Calculated properties

compound; symmetry; system; theory; remark; result; observed
BaSiP2O8; C2/m; -; HSE06+BSE; -; "ground-state direct-exciton binding energy 0.908 eV; n(589 nm) with excitonic effects 1.680"; -
In2ScB2N5; #160; -; PET-OMat-S (machine-learned potential); without LO-TO splitting; maximum zone-center phonon frequency (no LO-TO splitting) 1147 cm^-1; -
Ga6CoLa; #123; -; PET-OMat-S (machine-learned potential); -; formation energy from the elements -0.4 eV per atom; -
W4Ta; #87; -; EAM (force field); -; V/N 16 Å^3/atom; -
CrScO4; #141; started as Fddd; PBEsol; doubtful: differences from other cells or methods may come from unequal k-meshes, smearings or other settings; largest local magnetic moment (spin contribution) 0.720 μ_B; -
La2S2Te; #164; -; PBEsol; -; "elastic tensor component C33 77.49 GPa; elastic tensor component C44 35.21 GPa; Poisson's ratio ν_H in the Hill approximation 0.316; polycrystalline longitudinal elastic wave velocity v_l 4.139 km s⁻¹; aggregate shear-wave velocity V_S 2.147 km s⁻¹; Debye temperature derived from elastic moduli 232.6 K"; -
W2SeTe3; #6; -; rev-vdW-DF2; -; formation energy from the elements -0.2 eV per atom; -
NiRu3W2; #8; +2.4% biaxial strain in the (100) plane; rev-vdW-DF2; -; electronic density of states near the Fermi level (within about 0.2 eV) 1.105 states/eV per atom; -
MnBGe; P21/m; -; PBEsol; -; formation energy from the elements -0.2 eV per atom; -
FeMn3Ge2F12; #5; on the lattice of Mn3FeSn2F12; PBE0; -; calculated VBM–CBM gap 4.7 eV; -
Zn3AuCd2; #166; -1% biaxial strain in the (0001) plane; PBEsol; doubtful; E_strain 1.780 meV atom⁻¹; -
VAu2; P6/mmm; on the lattice of NbAu2; r²SCAN; -; total magnetic moment per atom 0.9 μB per atom; -
Au2CoSc3; #123; -; PBEsol; -; "length of lattice vector a 3.221 Å; lattice parameter c 10.12 Å; D_calc 9.295 g/cm3; mean nearest-neighbour (NN) spacing 2.807 Å"; -
C14H6Br2O2; #2; -; GW (G0W0 from PBEsol); -; calculated VBM–CBM gap 3.0 eV; -
AlIn2ScN4; #139; -; HSE06; -; calculated minimum direct band gap 2.707 eV; -
SrSi2-type barium disilicide; -; +1.5% biaxial strain in the (001) plane, other dimensions held; r²SCAN; -; calculated minimum direct band gap 0.188 eV; BaSi2 (Pnma): smallest direct gap 1.39 eV (film, 500 nm, 295 K, direct absorption edge from photocurrent spectrum)
AuRbSe; #63; -2% biaxial strain in the (001) plane; PBEsol; -; "frequency of the lowest Γ-point optical mode (negative values denote imaginary frequencies) 10.79 cm^-1; ⟨ε_∞⟩ 4.965; mean long-wavelength refractive index 2.228"; -
Sn4Cu2Ag; #166; -; r²SCAN; -; "length of lattice vector a 4.368 Å; lattice parameter c 27.14 Å; D_calc 7.885 g/cm3; mean nearest-neighbour (NN) spacing 2.712 Å"; -
Al3Zn3Hf2; #47; -; PET-OMat-S (machine-learned potential); -; formation energy from the elements -0.4 eV per atom; Al3Zn3Hf2 (alloy, Pm-3m): formation enthalpy -360.8 kJ/mol, or -0.4674 eV/atom (300 K, direct drop calorimetry)
rock-salt AgCl; Fm-3m; -; r²SCAN; -; V/N 21 Å^3/atom; volume 21.33 Å³/atom (diffraction)
Co2MgCa2; #71; -; PET-OMat-S (machine-learned potential); without LO-TO splitting; maximum zone-center phonon frequency (no LO-TO splitting) 293 cm^-1; -
Na2OsCl6; R-3; -1.5% biaxial strain in the (0001) plane; HSE12s; -; total magnetic moment per atom 0.2 μB per atom; -
TiRuBi2O6; #12; at 16 GPa; PBEsol; -; electronic density of states near the Fermi level (within about 0.2 eV) 0.356 states/eV per atom; -
Ni6TaGe; #123; -; r2SCAN-L; -; electronic density of states near the Fermi level (within about 0.2 eV) 0.539 states/eV per atom; -
Nb5TaP6; #38; -2% biaxial strain in the (100) plane; PBEsol; -; "electronic density of states near the Fermi level (within about 0.4 eV) 0.274 states/eV per atom; E_strain 12.04 meV atom⁻¹; direction-averaged in-plane stress σ_ip (positive for tension) -6.207 GPa"; -
MoLa2MgO6; #148; -; WC; -; total magnetic moment per atom 0.2 μB per atom; -
SrHfSe3; I4/mcm; -; MACE-MPA-0 (machine-learned potential); without LO-TO splitting; maximum zone-center phonon frequency (no LO-TO splitting) 242 cm^-1; -
MgCdZn2O4; Pm; +2% biaxial strain in the (010) plane; PBEsol; -; "E_strain 5.303 meV atom⁻¹; direction-averaged in-plane stress σ_ip (positive for tension) 3.504 GPa"; -
NbAlC2; #123; -; PBEsol; -; formation energy from the elements -0.1 eV per atom; -
W3MoS7Te; P3m1; -; SOGGA; doubtful: it includes the strain energy of another functional's geometry; formation energy from the elements -0.8 eV per atom; -
ZnMg4S2Se3; I-4m2; -; HSE06; -; calculated minimum direct band gap 3.626 eV; -
Nb4HfCN4; #160; -; MACE-MPA-0 (machine-learned potential); -; frequency of the lowest Γ-point optical mode (negative values denote imaginary frequencies) 20.79 cm^-1; -